DFT results

We ran r2SCAN+U on monoclinic Cu8Fe2O5(PO4)4 (space group No. 5) (remark: without LO-TO splitting) and found that its highest zone-center phonon is 1103 cm-1.

When A-type gadolinium oxide is calculated with PBEsol (remark: without LO-TO splitting), the highest zone-center phonon is 471 cm-1. In the lab, Gd2O3 (Ia-3) shows a highest zone-centre phonon of 569 cm⁻¹ (powder, Raman).

When rhombohedral CoNiSi4 (space group No. 166) is calculated with r²SCAN (remark: without LO-TO splitting), the highest zone-center phonon is 398 cm-1.

When monoclinic P2TeS8 (space group No. 12) is calculated with r2SCAN+rVV10 (remark: has imaginary modes; without LO-TO splitting), the highest zone-center phonon is 591 cm-1.

When monoclinic Zn2NiTeO6 (space group No. 15) is calculated with r2SCAN+U (remark: without LO-TO splitting), the highest zone-center phonon is 721 cm-1.

When tetragonal Ti2Pd2GaBi (space group No. 122) is calculated with r²SCAN (remark: without LO-TO splitting), the highest zone-center phonon is 259 cm-1.

We ran r²SCAN on monoclinic tricalcium tungstate (space group No. 14) (remark: without LO-TO splitting) and found that its highest zone-center phonon is 812 cm-1. In the lab, it shows a highest zone-centre phonon of 811 cm⁻¹ (powder, Raman).

We ran r²SCAN on hexagonal Zr5CuSb3 (space group No. 193) (remark: without LO-TO splitting) and found that its highest zone-center phonon is 265 cm-1.

When monoclinic Tl4GeS4 (space group No. 9) is calculated with r2SCAN+rVV10 (remark: without LO-TO splitting), the highest zone-center phonon is 377 cm-1.

We ran r²SCAN on Zn8TeSe7 (space group F-43m) (remark: without LO-TO splitting) and found that its highest zone-center phonon is 212 cm-1.

We ran r2SCAN+U on BaSr7MnTi7O24 (space group R3m) (remark: without LO-TO splitting) and found that its highest zone-center phonon is 835 cm-1.

We ran r2SCAN+rVV10 on monoclinic palladium disulfide (space group No. 12) (remark: without LO-TO splitting) and found that its highest zone-center phonon is 448 cm-1. In experiments on PdS2 (Pbca), the highest zone-centre phonon is 482 cm⁻¹ (film, 10 nm, polarized Raman).

We ran r2SCAN+U on rhombohedral MnCr2GeSe6 (space group No. 146) (remark: without LO-TO splitting) and found that its highest zone-center phonon is 258 cm-1.

When trigonal Ge2Sb2S5 (space group No. 164) is calculated with r2SCAN+rVV10 (remark: without LO-TO splitting), the highest zone-center phonon is 300 cm-1.

We ran r²SCAN on tetragonal Lu2MoO6 (space group No. 121) (remark: without LO-TO splitting) and found that its highest zone-center phonon is 961 cm-1.

We ran r²SCAN on monoclinic Hf3O3N2 (space group No. 8) (remark: without LO-TO splitting) and found that its highest zone-center phonon is 822 cm-1.

We ran r²SCAN on orthorhombic Lu3TaO7 (space group No. 63) (remark: has imaginary modes; without LO-TO splitting) and found that its highest zone-center phonon is 962 cm-1.

When orthorhombic Cs3OCl (space group No. 62) is calculated with r2SCAN+rVV10 (remark: without LO-TO splitting), the highest zone-center phonon is 318 cm-1.

When trigonal Sr3Ga3SbSi2O14 (space group No. 150) is calculated with r²SCAN (remark: without LO-TO splitting), the highest zone-center phonon is 999 cm-1.

We ran r²SCAN on tetragonal Mg30CdZnO32 (space group No. 123) (remark: without LO-TO splitting) and found that its highest zone-center phonon is 649 cm-1.

When monoclinic SnSi2O6 (space group No. 15) is calculated with r²SCAN (remark: without LO-TO splitting), the highest zone-center phonon is 1121 cm-1.

When Ba3EuTa2O9 (space group P-3m1) is calculated with r²SCAN (remark: has imaginary modes; without LO-TO splitting), the highest zone-center phonon is 782 cm-1.

When FeS2O6 (space group P-1) is calculated with r2SCAN+U (remark: without LO-TO splitting), the highest zone-center phonon is 1222 cm-1.

We ran r²SCAN on tetragonal ThPt2Ge2 (space group No. 129) (remark: has imaginary modes; without LO-TO splitting) and found that its highest zone-center phonon is 246 cm-1.